Calculated properties

[GGA-PBEsol] 2H delafossite copper aluminum dioxide: static permittivity = 10; vs measured: CuAlO2 (R-3m): static permittivity = 5.5 (single crystal, along c, polarized infrared reflectance)
[GGA-PBE] InBN2 [P3m1], at 6 GPa (remark: doubtful): static permittivity = 25
[GGA-PBEsol] Cs3NbO8 [I-42m]: static permittivity = 10
[GGA-PBE] willemite-II Si3N4 [I-43d], +3% biaxial strain in the (111) plane: static permittivity = 10; vs measured: unstrained Si3N4 (phase not stated): static permittivity = 7 (microwave)
[GGA-PBEsol] LaLuO3 [P3m1], +1% uniaxial strain along [0001]: static permittivity = 21; vs measured: unstrained LaLuO3 (perovskite, Pnma): static permittivity = 22 (single crystal)
[GGA-PBEsol] Li2HCl [R-3m], +1% uniaxial strain along [1-100]: static permittivity = 17
[GGA-PBEsol] scandium orthoaluminate [R3c], -3.6% uniaxial strain along [0001]: static permittivity = 16
[GGA-PBE] zinc blende carborundum, +1.5% biaxial strain in the (110) plane: static permittivity = 10; vs measured: unstrained SiC (3C, F-43m): static permittivity = 9.7 (298 K)
[GGA-PBEsol] lithium scandium oxide [P41212]: static permittivity = 8
[GGA-PBE] rubidium hexafluorozirconate [P-3m1]: static permittivity = 10
[GGA-PBE] Li3VO4 [Pmn21], -1.6% uniaxial strain along [010]: static permittivity = 7; vs measured: unstrained Li3VO4 (Pmn21): static permittivity = 6.65 (powder, microwave dielectric measurement)
[GGA-PBEsol] MgTa2O6 [P42/mnm], at 16 GPa: static permittivity = 26; vs measured: MgTa2O6 (P42/mnm) at ambient pressure: static permittivity = 30.3 (ceramic, at microwave frequencies)
[DFT-LDA] tricesium bismuthide [Fm-3m], at 2 GPa (remark: doubtful): static permittivity = 17
[GGA-PBE] yttrium scandium gallium nitride Y2ScGaN4 [R-3m]: static permittivity = 65
[GGA-PBEsol] wurtzite lithium iodide, -0.75% biaxial strain in the (0001) plane: static permittivity = 5; vs measured: unstrained LiI (Fm-3m): static permittivity = 16.85
[GGA-PBE] half-Heusler TiNiSi, +1.6% uniaxial strain along [111] (remark: doubtful): static permittivity = 28
[GGA-PBE] scandium indium aluminum nitride ScInAlN3 [P3m1]: static permittivity = 38
[GGA-PBEsol] half-Heusler NbCoSn, +1.5% biaxial strain in the (001) plane, other dimensions held (remark: doubtful): static permittivity = 37
[GGA-PBEsol] Sr3PCl3 [Pm-3m]: static permittivity = 10
[r2SCAN meta-GGA] B3Al5N8 [Pm]: static permittivity = 13
[GGA-PBEsol] sodium bismuth zirconium oxide NaBiZr2O6 [R3]: static permittivity = 34
[GGA-PBE] sodium monoxide [Fm-3m]: static permittivity = 8; vs measured: static permittivity = 15 (at 450 MHz)
[GGA-PBE] beryllium zinc oxide BeZnO2 [P3m1]: static permittivity = 10
[GGA-PBEsol] ilmenite sodium metaantimonate [R-3], +1% biaxial strain in the (0001) plane, other dimensions held: static permittivity = 8